Formula; Symmetry; Case; Theory; Mean atomic volume [Å³/atom]; lab value
Cs2UO2Cl4; C2/m; +3% biaxial strain in the (010) plane; GGA-PBEsol; 29.7; unstrained Cs2UO2Cl4 (C2/m): volume = 29.24 Å³/atom (diffraction)
WN; P63mc; +0.8% biaxial strain in the (0001) plane; PET-OMAD-S (machine-learned potential); 10.1; unstrained WN (P-6m2): volume = 10.23 Å³/atom (diffraction)
PbTe; I4/mmm; -; rVV10; 37.3; PbTe (Fm-3m): volume = 29.18 Å³/atom (diffraction)
Sn2CdS3; I4/mmm; -; rVV10; 24.4; -